{"formula": "Ni₂UO₆", "sg": "P312", "xc": "r2SCAN", "crystal density [g/cc]": 7.84, "decomposition energy (negative if stable) [meV atom⁻¹]": 53, "cohesive energy (E_coh) [eV/atom]": 5.52}
{"formula": "TlOCl", "sg": "Pmmn", "xc": "rev-vdW-DF2", "total magnetic moment per atom [Bohr magnetons per atom]": 0.00}
{"formula": "K₂NaCoCl₆", "sg": "C2/m", "xc": "HSE06", "theoretical smallest direct gap [eV]": 3.56}
{"formula": "La₃Bi₅O₈Te₄", "sg": "Cm", "xc": "r2SCAN+D4", "crystal density [g/cc]": 8.37, "decomposition energy (negative if stable) [meV atom⁻¹]": 32}
{"formula": "KFe₃O₅", "sg": "R32", "xc": "r2SCAN+U", "crystal density [g/cc]": 4.52, "decomposition energy (negative if stable) [meV atom⁻¹]": 15}
{"formula": "OsOF₂", "sg": "Cmc2₁", "xc": "r2SCAN+rVV10", "ΔE_f [eV/atom]": -1.53}
{"formula": "FeNiSi₂", "sg": "P2₁", "xc": "r2SCAN", "total magnetic moment per atom [Bohr magnetons per atom]": 0.00}
{"formula": "Mn₅GeO₈", "sg": "C2", "xc": "r2SCAN", "largest atomic magnetic moment [μ_B]": 4.00, "μ_0M_s [T]": 0.23, "magnitude of the spin polarisation P at the Fermi energy [%]": 14, "E(lowest non-FM order) − E(FM) [meV per magnetic atom]": -86}
{"formula": "Fe₃VO₆", "sg": "Pc", "case": "element: Fe", "xc": "PBEsol+U+V", "average linear-response Hubbard U [eV]": 6.15, "metal–ligand Hubbard ⟨V⟩ (LR) [eV]": 1.04, "d character of the VBM (PBEsol+U+V) [%]": 35}
{"formula": "KU₂O₆", "sg": "Fm-3m", "xc": "r2SCAN+U", "remark": "the magnetic order is undecided", "largest atomic magnetic moment [μ_B]": 0.91, "μ_0M_s [T]": 0.08, "E(lowest non-FM order) − E(FM) [meV per magnetic atom]": 0.0}
{"formula": "RbCu₂VS₄", "sg": "Ama2", "xc": "r2SCAN+rVV10", "volume [Å3/atom]": 22.1, "experiment": "volume 22.71 Å³/atom (293 K, diffraction)"}
{"formula": "LiVN2", "sg": "I-42d", "xc": "r2SCAN", "crystal density [g/cc]": 3.17, "decomposition energy (negative if stable) [meV atom⁻¹]": 20, "cohesive energy (E_coh) [eV/atom]": 4.95}
{"formula": "Tl₆TaVS₈", "sg": "P-43m", "xc": "r2SCAN", "ΔE_f [eV/atom]": -0.78}
{"formula": "ordered In₀.₅Ga₁.₅Te₃", "sg": "Cm", "xc": "r2SCAN", "modulus of rigidity [GPa]": 9, "E-modulus [GPa]": 23}
{"formula": "BaCu₂Te₂", "sg": "Pnma", "xc": "r2SCAN", "total magnetic moment per atom [Bohr magnetons per atom]": 0.00}
{"formula": "Ag₂PdCl₅", "sg": "P-1", "xc": "r2SCAN", "ΔE_f [eV/atom]": -0.63}
{"formula": "Ba₂ThSnO₆", "sg": "C2/m", "xc": "r2SCAN", "theoretical smallest direct gap [eV]": 5.14}
{"formula": "ZrH3", "sg": "Fm-3m", "xc": "PBE", "ΔE_f [eV/atom]": -0.25}
{"formula": "GdPt₄Cd₂", "sg": "I4/mmm", "xc": "r2SCAN", "theoretical E_gap [eV]": 0.00}
{"formula": "Cs2ZrF6", "sg": "Fm-3m", "xc": "r2SCAN+rVV10", "volume [Å3/atom]": 20.8, "experiment": "Cs2ZrF6 (P-3m1): volume 19.81 Å³/atom (diffraction)"}
{"formula": "Li₂Ni₇Si₃", "sg": "I4/mmm", "xc": "LDA", "volume [Å3/atom]": 10.0}
{"formula": "YMoF₆", "sg": "Fm-3m", "xc": "r2SCAN+U", "ΔE_f [eV/atom]": -3.60}
{"formula": "Be₃Mn₄As₂Te₄", "sg": "P-4m2", "xc": "r2SCAN+rVV10", "volume [Å3/atom]": 22.2}
{"formula": "BaCoO₂", "sg": "Imma", "xc": "r2SCAN", "crystal density [g/cc]": 5.83, "cohesive energy (E_coh) [eV/atom]": 4.98, "DOS at E_F [per eV per atom]": 0.255}